{"compound": "Ge₃S₂Se", "space_group": "I4/mmm, No. 139", "method": "DFT (LDA)", "volume [A^3/atom]": 20.0}
{"compound": "TiSiC2", "space_group": "P3m1", "system": "-1% uniaxial strain along [0001]", "method": "DFT-PBEsol", "volume [A^3/atom]": 11.5}
{"compound": "TeI2", "space_group": "P42/mnm", "system": "at 0.5 GPa", "method": "DFT (LDA)", "volume [A^3/atom]": 42.0}
{"compound": "K4PbCTe", "space_group": "R3m", "method": "DFT (r2SCAN)", "volume [A^3/atom]": 42.9}
{"compound": "Al₄Rh", "space_group": "I4/m, No. 87", "method": "DFT-PBEsol", "volume [A^3/atom]": 14.6}
{"compound": "AlIn₂N₂Sb", "space_group": "P3m1, No. 156", "method": "revPBE+D3(BJ)", "volume [A^3/atom]": 17.6}
{"compound": "SnZrPbBaO₆", "space_group": "P4mm, No. 99", "system": "at 5 GPa", "method": "PET-OMat-S (machine-learned potential)", "volume [A^3/atom]": 14.2}
{"compound": "Ga3Li", "space_group": "Pm-3m", "method": "DFT-PBEsol", "volume [A^3/atom]": 15.9}
{"compound": "CrPC", "space_group": "R3̄m, No. 166", "method": "rev-vdW-DF2", "volume [A^3/atom]": 10.9}
{"compound": "Co₃Nb₃Ge₂Si", "space_group": "P6̄, No. 174", "method": "MACE-MPA-0 (machine-learned potential)", "volume [A^3/atom]": 14.0}
{"compound": "HfZrNbN3", "space_group": "P-3m1", "system": "-1.5% biaxial strain in the (0001) plane", "method": "DFT-PBEsol", "volume [A^3/atom]": 11.0}
{"compound": "PdTiSi₄", "space_group": "F222, No. 22", "system": "at 20 GPa", "method": "PET-MAD-S 1.6 (machine-learned potential)", "volume [A^3/atom]": 12.4}
{"compound": "Sn₂Si₄C₅Ge", "space_group": "Cm, No. 8", "method": "DFT-PBEsol", "volume [A^3/atom]": 13.6}
{"compound": "diamond-cubic Ge", "space_group": "Fd-3m", "method": "DFT (LDA)", "volume [A^3/atom]": 22.3, "expt.": "volume 22.64 Å³/atom (298 K, diffraction)"}
{"compound": "24R-silicon carbide", "system": "+1.5% biaxial strain parallel to (0001)", "method": "DFT-PBEsol", "volume [A^3/atom]": 10.6, "expt.": "unstrained SiC (24-layer polytype, R3m): volume 10.37 Å³/atom (diffraction)"}
{"compound": "Ruddlesden–Popper Zr₂Ba₃O₇", "method": "DFT-PBE", "volume [A^3/atom]": 16.3}
{"compound": "ordered Si₀.₅Ge₀.₅", "space_group": "Pm, No. 6", "system": "-1.6% uniaxial deformation along [010]", "method": "Tersoff (force field)", "volume [A^3/atom]": 21.1}
{"compound": "Ru₂PtTiSi₄", "space_group": "Pm, No. 6", "system": "at 10 GPa", "method": "DFT (LDA)", "volume [A^3/atom]": 13.3}
{"compound": "Pd₄CoFe", "space_group": "Pnma, No. 62", "method": "DFT-PBE", "volume [A^3/atom]": 14.2}
{"compound": "Cu₇Ni", "space_group": "Cmmm, No. 65", "system": "at 4 GPa", "method": "MACE-MPA-0 (machine-learned potential)", "volume [A^3/atom]": 11.5}
{"compound": "MoV3Se8", "space_group": "C2/m", "method": "DFT (r2SCAN)", "volume [A^3/atom]": 20.0}
{"compound": "ordered AlSe₀.₅S₀.₅", "space_group": "P6̄m2, No. 187", "method": "PBE+D3(BJ)", "remark": "doubtful", "volume [A^3/atom]": 22.9}
{"compound": "silica (SiO₂)", "space_group": "I4/mmm, No. 139", "system": "-1% uniaxial deformation along [100]", "method": "Vashishta (force field)", "volume [A^3/atom]": 17.3, "expt.": "unstrained SiO2 (P3221): volume 12.56 Å³/atom (298 K, diffraction)"}
{"compound": "In₃Ag₂", "space_group": "C2/m, No. 12", "method": "SevenNet-0 (machine-learned potential)", "volume [A^3/atom]": 22.8}
{"compound": "ordered ZnSe₀.₅S₀.₅", "space_group": "P6₃mc, No. 186", "system": "50% unlike-species pairs, P3m1 ordering", "method": "DFT-PBEsol", "volume [A^3/atom]": 20.8}
{"compound": "WNbS₄", "space_group": "P6̄m2, No. 187", "system": "+1.5% biaxial strain parallel to (0001)", "method": "GFN1-xTB (tight binding)", "volume [A^3/atom]": 17.2}
{"compound": "cristobalite-type boron phosphate", "system": "-1.5% uniaxial deformation along [110]", "method": "DFT-PBE", "volume [A^3/atom]": 10.9, "expt.": "unstrained BPO4 (I-4): volume 10.38 Å³/atom (diffraction)"}
{"compound": "TaWCo6", "space_group": "P-6m2", "system": "-1% uniaxial strain along [0001]", "method": "PET-OMat-S (machine-learned potential)", "volume [A^3/atom]": 11.7}
{"compound": "VHgPb₃P₄", "space_group": "P4̄3m, No. 215", "system": "at 8 GPa", "method": "DFT-PBEsol", "volume [A^3/atom]": 23.8}
{"compound": "Ga6AlN3As4", "space_group": "R3m", "system": "+1% biaxial strain in the (0001) plane", "method": "SevenNet-l3i5+D3(BJ) (machine-learned potential)", "volume [A^3/atom]": 17.7}
{"compound": "mercurous bromide (HgBr)", "space_group": "I4/mmm, No. 139", "method": "r²SCAN+D3(BJ)", "volume [A^3/atom]": 30.4, "expt.": "volume 30.00 Å³/atom (diffraction)"}
{"compound": "Pt3PdSi4", "space_group": "Pmc21", "system": "-1% uniaxial strain along [100]", "method": "SevenNet-l3i5 (machine-learned potential)", "volume [A^3/atom]": 15.3}